First-principles data

LaAuAl3 [I4mm], (100) surface, 6.6 Å film | PBE | E_surf: 1.21 J/m^2
B2 LiMg [Pm-3m] | PBE | lattice parameter along the a axis: 3.429 angstrom | density: 1.287 g/cc | average nearest-neighbor distance ⟨d_NN⟩: 2.970 angstrom | average distance between Mg and its 8 nearest neighbours: 2.970 angstrom
GeSb2SeTe3 [R3m, No. 160], two-dimensional structure, thickness 1 layer | rev-vdW-DF2 (remark: doubtful) | conduction band minimum below the vacuum level: 5.27 eV
barium palladium mercury oxide Ba2Pd7Hg3O14 [C2/m, No. 12], Hg_i^0, 26-atom cell, μ_i = μ_i(pure element) | r²SCAN | ΔE_f: 2.16 eV
In4SeS3 [Pm, No. 6] | PET-MAD-S 1.6+D3(BJ) (machine-learned potential) | polycrystalline shear wave velocity: 1.985 km/s | elastic-constant Debye temperature T_D: 225.6 K
B1 YS (001) surface, thickness t = 5.5 Å | r²SCAN | calculated bandgap energy: 0.00 eV [measured: bulk YS (Fm-3m): band gap = 0 eV (a metal, no gap)]
tungsten molybdenum sulfide WMo2S6 [Cm, No. 8], two-dimensional structure, thickness 1 layer | CHGNet 0.3.0+D3(BJ) (machine-learned potential) | cleavage energy: 0.47 J/m^2
ZrSiC2 [P3m1, No. 156], Nb_Zr (site 1 of 3), 16.7% Nb doping | HSE06 (remark: doubtful) | net spin magnetic moment per cell: 0.937 Bohr magnetons
Td-WTe2, two-dimensional structure, thickness 1 layer | PBE+D3(BJ) | cleavage energy: 0.57 J/m^2
SnPbS2 [P4/mmm], Bi substituting for Pb, 1 in 8 | LDA | calculated occupied-unoccupied gap: 0.000 eV
Co4GeSi3 [R3, No. 146], Si_Co^0 (next to 6 Co, 1 Ge and 6 Si), 32-atom supercell | PBEsol | calculated occupied-unoccupied gap: 0.000 eV
indium gallium selenide In5GaSe6 [Cm, No. 8], two-dimensional structure, thickness of 2 layers | r²SCAN+D3(BJ) | average nearest-neighbor distance ⟨d_NN⟩: 2.594 angstrom | thickness between the outermost atoms: 13.82 angstrom | mean interlayer spacing ⟨d⟩: 8.404 angstrom
HfSSe, Bi_Hf in a sheet, 25% Bi doping | r²SCAN (remark: doubtful) | work function: 6.06 eV
zinc-blende HgSe (110) surface, thickness t = 8.7 Å | r²SCAN | average nearest-neighbor distance ⟨d_NN⟩: 2.600 angstrom | film thickness measured between the outermost atomic centers: 7.018 angstrom | min. internuclear distance: 2.598 angstrom
Ba2CaPbTi4O12 [I4mm, No. 107] | RPBE | calculated bandgap energy: 1.88 eV
zinc-blende SiGe [F-43m, No. 216] | PBE | elastic-constant Debye temperature T_D: 453.7 K
Ga2AlAs2Sb [I-4m2, No. 119] | GLLB-SC | calculated direct gap E_g,dir: 0.515 eV
magnesium zirconium titanium oxide MgZrTiO5 [Amm2, No. 38] | SevenNet-0 (machine-learned potential) | ΔH_f: -3.09 eV per atom
lead zirconium bromide PbZrBr6 [P312, No. 149], two-dimensional structure, thickness of 3 layers | LDA | cleavage energy: 0.14 J/m^2
potassium copper sulfide KCu4S3 [P4/mmm, No. 123], C_S (4-fold site), 1 in every 12 substituted | LDA (remark: doubtful: it includes the strain energy of another functional's geometry) | energy of substitution: 4.56 eV
Cd4STe2Se [Pmm2, No. 25] | Stillinger-Weber (force field) | polycrystalline shear wave velocity: 2.113 km/s | elastic-constant Debye temperature T_D: 225.7 K
GaAl2N3 [Imm2], (010) surface, 9.4 Å film | PBEsol | calculated bandgap energy: 2.22 eV [measured: GaAl2N3 (alloy, P63mc): band gap = 4.87 eV (film, optical transmittance and reflectance)]
Zr6CN5 [Cmmm] | MACE-MPA-0 (machine-learned potential) | frequency of the lowest Γ-point optical mode (negative values denote imaginary frequencies): 135.4 cm⁻¹
MoSTe [P63mc, No. 186], W_Mo, 1 in every 8 substituted | PBE (remark: doubtful: it includes the strain energy of another functional's geometry) | energy of substitution: 0.38 eV
face-centered cubic Cu (111) surface, thickness t = 6.3 Å | PBE (remark: doubtful) | average nearest-neighbor distance ⟨d_NN⟩: 2.548 angstrom | min. internuclear distance: 2.548 angstrom
NbW4 [I4/mmm] | PET-OMAD-S (machine-learned potential) | frequency of the lowest Γ-point optical mode (negative values denote imaginary frequencies): 100.1 cm⁻¹
scandium gallium arsenide ScGaAs2 [P3m1, No. 156] | PBEsol | highest zone-center phonon frequency of the computed cell: 275.7 cm⁻¹
MgH4ZnO4, two-dimensional structure | HSE06@PBE | conduction band minimum below the vacuum level: 1.16 eV
SnGe5 [P3m1], neutral Ge vacancy (site 5 of 5), 24-atom cell, Ge-rich | PET-OMat-S (machine-learned potential) | ΔE_f: 1.27 eV
Rb2Hf2O5 [P4/mmm] | PBE | lattice parameter along the a axis: 4.063 angstrom | cell length c: 9.144 angstrom
SnSi3C2Ge2 [Pmm2], As substituting for Ge (2-fold site), under +3% of biaxial strain in the (001) plane (on the ordered crystal's own axes), 1 in 8 | PET-MAD-S 1.6 (machine-learned potential) | energy of substitution: -0.25 eV
TaNbMoWSe8 [Pmm2, No. 25] | PBE (remark: doubtful: it includes the strain energy of another functional's geometry) | ΔH_f: -0.71 eV per atom